Calculated properties

compound, symmetry, system, measured, functional, remark, result
orthorhombic NbTiZrN3, "Imm2, orthorhombic", "(010)-oriented surface, d_slab = 8.8 Å", -, PBE, -, work function 2.60 eV
rhombohedral ordered In0.5Ga0.5ScO3, "R3, rhombohedral", -, -, MACE-MPA-0 (machine-learned potential), -, formation energy -2.74 eV per atom
Zr2TiN3, I4/mmm, "(001) surface, 6.8 Å film", -, PBEsol, doubtful: it includes the strain energy of another functional's geometry, surface energy 1.38 J/m²
triclinic Hg6S5I, "P1, triclinic", dopants on nearby sites, -, PBE, doubtful, interaction energy of the pair (negative for attraction) -1.478 eV
Pb, Fm-3m, -, "band gap 0 eV (a metal, no gap)", WC, -, computed band gap 0.00 eV
monoclinic GaMo4Se4S4, "Cm, monoclinic", "neutral V_Mo (next to 3 Mo, 3 S and 3 Se), supercell size: 26 atoms, reference: pure elements", -, PBEsol, -, formation energy 2.61 eV
trigonal ordered MoS0.5SeTe0.5, "P3m1, trigonal", "As_Se (site 1 of 2), 1 of 8 replaced", -, r2SCAN+D3(BJ), -, computed widest gap near the Fermi level 0.445 eV; computed gap between filled and empty levels 0.000 eV
hexagonal AgCo, "P-6m2, hexagonal", -, -, MACE-MPA-0 (machine-learned potential), without LO-TO splitting, highest zone-center phonon 189 cm⁻¹
dhcp Ag, -, "(0001)-oriented surface, d_slab = 4.7 Å", Ag (Fm-3m): mean surface energy 1.14 J/m² (crystal-vapour), LDA, doubtful: it includes the strain energy of another functional's geometry, surface energy 1.18 J/m²
chalcopyrite ZnGeP2, -, "(110)-oriented surface, d_slab = 7.8 Å", -, LDA, -, ionization energy 5.52 eV
orthorhombic WTa2Si6, "C222, orthorhombic", -, -, PBE, -, density of states within about 0.2 eV of the Fermi level 0.284 states/eV per atom
SiS2-type BeI2, -, "B_Be, doped with 25% boron", -, r2SCAN+D3(BJ), doubtful, net spin moment of the cell 0.993 μB
skippenite (Bi2Se2Te), "R-3m, rhombohedral", -, "Bi2Se2Te (alloy, R-3m): band gap 0.25 eV (ARPES at 10-80 K)", HSE06@PBE, -, computed smallest direct gap 0.947 eV
hexagonal NiSe, "P6_3/mmc, hexagonal", -, -, LDA, -, density of states within about 0.2 eV of the Fermi level 0.603 states/eV per atom; mean Fermi velocity 4.337 10⁵ m/s
trigonal SnGe2S2Te, "P3m1, trigonal", -, -, PBE, -, volume 25.0 Å³ per atom
orthorhombic ordered Ga0.25Al0.75P0.75As0.25, "Pmm2, orthorhombic", "neutral V_P (site 3 of 3), supercell of 32 atoms", -, PBE, -, mean outward shift of the defect site's first shell of neighbours -0.150 Å; largest shift of a host atom 0.213 Å
cubic perovskite SnBaO3, -, "K_Ba, doped with 25% potassium", -, PBEsol0, -, computed gap between filled and empty levels 0.000 eV
MgCdZn4O6, P3m1, "neutral Zn vacancy (site 3 of 4), 36-atom cell", -, PBEsol, "doubtful: the moment doesn't fit the electron count, so bands are partly filled on this k-mesh", net spin moment of the cell 1.756 μB; largest spin moment on one atom 0.389 μB
rhombohedral BiSbSeTe2, "R3m, rhombohedral", "nanosheet, 1L", -, PBE+D3(BJ), doubtful, ionization energy 5.09 eV
silver subfluoride (Ag2F), "P-3m1, trigonal", -, volume 14.56 Å³/atom (diffraction), PET-MAD-S 1.6 (machine-learned potential), -, volume 14.8 Å³ per atom
trigonal Sn2TiS3Se3, "P3m1, trigonal", "neutral Se_S (site 2 of 3), supercell size: 36 atoms, reference: pure elements", -, r2SCAN+rVV10, doubtful: it includes the strain energy of another functional's geometry, formation energy 0.30 eV
monoclinic ordered Ta0.6Nb0.4C, "C2/m, monoclinic", "neutral V_Ta (site 2 of 2), supercell of 30 atoms", -, rev-vdW-DF2, -, density of states within about 0.4 eV of the Fermi level 0.273 states/eV per atom
hexagonal ReNbSi, "P-62m, hexagonal", "(10-10)-oriented surface, d_slab = 17.9 Å", "bulk ReNbSi (FeTiSi type (oI36), Ima2): band gap 0 eV (a metal, no gap)", PBE, -, computed band gap 0.00 eV
AlS, -, "Sn_Al in a sheet, 1 of 18 replaced", -, r2SCAN+D3(BJ), doubtful, net spin moment of the cell 0.500 μB; largest spin moment on one atom 0.041 μB